Simulation summary

We ran rSCAN on a 2D slab of ZrSn3S8 (-1.2% biaxial strain in its plane) and found that its ionisation energy is 6.95 eV.
When cubic V3Co in Pm-3n is calculated with PBE, the ρ_calc is 7.021 g/cm3, the average distance from each atom to its closest neighbor is 2.391 Å, the a is 4.644 Å and the avg. NN distance at the Co site (12 neighbors) is 2.596 Å. In the lab, it shows a = 4.676 Å (A15).
We ran PET-OMat-S (machine-learned potential) on Ti4Ni7Ge6 in Im-3m and found that its V/N is 13.5 A^3/atom.
We ran PBEsol on tetragonal gamma-LiAlO2 and found that its E_form is -2.75 eV per atom. Measurements on it find a formation enthalpy of -1190 kJ/mol (298 K, Kubaschewski's thermochemical tables).
When trigonal C5Si in P3m1 (+1.5% biaxial strain in the (0001) plane) is calculated with Tersoff (force field) (remark: doubtful: it relaxed to a cell whose proportions differ from the given one's by over 8%), the V/N is 8.6 A^3/atom.
When orthorhombic NiPt3Pd2Au2 in Fmm2 is calculated with AM05, the near-Fermi-level density of states (DOS, window half-width ≈ 0.2 eV) is 1.442 states/eV per atom, the spin polarisation of the electronic states near the Fermi level is -41.73 % and the maximum local spin moment is 0.779 μ_B.
When rhombohedral Mg2SnGeO6 in R3 (+6.75% shear strain between [1-100] and [0001]) is calculated with HSE06@PBE, the computed band-gap energy is 5.15 eV.
We ran LDA on rhombohedral CaAl2ZrO6 in R32 (remark: doubtful: it includes the strain energy of another functional's geometry) and found that its E_form is -3.44 eV per atom.